[PBEsol] Ru4RhCo3 (Pmm2), +1% biaxial strain in the (001) plane: maximum first-shell Co–neighbour separation r_max = 2.662 Å, out-of-plane strain normal to (001) = -0.697 %
[SevenNet-l3i5 (machine-learned potential)] CsInTi2O6 (No. 123): ΔE_f = -2.2 eV per atom
[r²SCAN+D3(BJ)] In2GaSe4 (No. 156): density of states N(E) averaged over approximately E_F ± 0.2 eV = 0.430 states/eV per atom
[PBEsol] Au2CuIn3Sn6 (No. 156), +1.6% biaxial strain in the (0001) plane, other dimensions held: density of states N(E) averaged over approximately E_F ± 0.4 eV = 0.459 states/eV per atom, avg. in-plane stress (+ = tension) = 1.942 GPa
[WC] CdZn4Se5 (No. 160), -1.5% biaxial strain in the (0001) plane, other dimensions held: calculated electronic band gap = 1.0 eV; vs measured: Cd0.2Zn0.8Se (alloy, zincblende, F-43m): band gap = 2.37 eV (film, 300 K, spectroscopic ellipsometry)
[MACE-MPA-0 (machine-learned potential)] Mg3ZnO4 (No. 65), -2% biaxial strain in the (001) plane: wavenumber of the lowest-lying optical phonon at the Brillouin zone centre (negative if imaginary) = 149.4 cm⁻¹
[PBEsol] InAl3O6 (Pm): mass per unit volume = 3.338 g/cm3, mean NN distance = 1.759 Å, lattice constant a = 4.670 Å, b lattice parameter = 3.103 Å, unit cell dimension c = 10.02 Å, lattice angle β of the conventional cell = 91.12 degrees
[BLYP] FeCu3Co4Mn4Ni4 (No. 107), at 10 GPa: density of states N(E) averaged over approximately E_F ± 0.4 eV = 0.919 states/eV per atom, spin polarization near E_F = 5.53 %, highest spin magnetic moment among all atomic sites = 2.761 Bohr magnetons
[GFN1-xTB (tight binding)] Si5Ge4Sn (No. 160): density of states N(E) averaged over approximately E_F ± 0.2 eV = 0.075 states/eV per atom
[PBE+SOC] Sn3SiC4 (No. 215): calculated E_g (direct) = 1.756 eV
[PBE] Ti4PtPd3Si8 (No. 6): shortest Pt nearest-neighbour distance = 2.438 Å, maximum first-shell Pt–neighbour separation r_max = 2.706 Å
[optB88-vdW] ReSSe (No. 164): C33 = 61.13 GPa, C44 = 13.00 GPa, Poisson's ratio from the Hill-averaged bulk and shear moduli = 0.317
[HSE06@PBE] KAlSiO4 (No. 159): calculated E_g (direct) = 6.322 eV
[PBEsol] zinc-blende CdTe (F-43m): volume = 34 Å³ per atom; vs measured: volume = 34.01 Å³/atom (diffraction)
[LDA] tetragonal CsO2, at 4 GPa: density of states N(E) averaged over approximately E_F ± 0.2 eV = 1.906 states/eV per atom, average Fermi velocity = 1.251 10⁵ m/s
[LDA] Sc3In2N5 (No. 139) (remark: doubtful: the gap is so narrow that the bands may be inverted): electron effective mass m* = 0.27 m_0
[HSE06] K4HgCS (R3m), +2% biaxial strain in the (0001) plane: calculated electronic band gap = 0.8 eV
[PBE+D3(BJ)] rutile GeO2, started as Pnnm: volume = 10 Å³ per atom; vs measured: volume = 9.26 Å³/atom (diffraction)
[rev-vdW-DF2] orthorhombic GeS (Pnma): mass per unit volume = 4.137 g/cm3, mean NN distance = 2.459 Å, lattice constant a = 10.62 Å, b lattice parameter = 3.687 Å, unit cell dimension c = 4.293 Å, average nearest-neighbor distance at the 3-coordinate Ge site = 2.464 Å; vs measured: density = 4.24 g/cm³ (single crystal, 298 K), a = 10.44, b = 3.65, c = 4.3 Å (diffraction, on the paper's own axes)
[optB86b-vdW] C (No. 227): Poisson's ratio from the Hill-averaged bulk and shear moduli = 0.076, H_V (empirical estimate) = 77.75 GPa, polycrystalline longitudinal sound velocity = 17.90 km/s, S-wave velocity of the polycrystalline material = 12.12 km/s, elastic Debye temperature θ_D = 2205 K; vs measured: Poisson's ratio = 0.07 (diamond, indenter), Vickers hardness = 10000 kgf/mm², or 98.067 GPa (diamond), longitudinal speed of sound = 17.5 km/s (diamond), transverse speed of sound = 12300 m/s (diamond), Debye temperature = 1850 K (diamond, CVD diamond)
[PBE] NaMnO2 (No. 12), on the lattice of NaNiO2: G_Hill = 75.09 GPa, Young's modulus E in the Hill approximation = 191.4 GPa, Poisson's ratio from the Hill-averaged bulk and shear moduli = 0.274, polycrystalline longitudinal sound velocity = 7.361 km/s, S-wave velocity of the polycrystalline material = 4.106 km/s, elastic Debye temperature θ_D = 626.6 K
[r2SCAN] HfZrNb2O8 (No. 21): ΔE_f = -3.2 eV per atom
[PBEsol] TaZrN2 (P3m1): density of states N(E) averaged over approximately E_F ± 0.2 eV = 0.710 states/eV per atom, average Fermi velocity = 2.897 10⁵ m/s
[MACE-MPA-0 (machine-learned potential)] HgY (Pm-3m): polycrystalline longitudinal sound velocity = 3.189 km/s, S-wave velocity of the polycrystalline material = 1.597 km/s, elastic Debye temperature θ_D = 180.2 K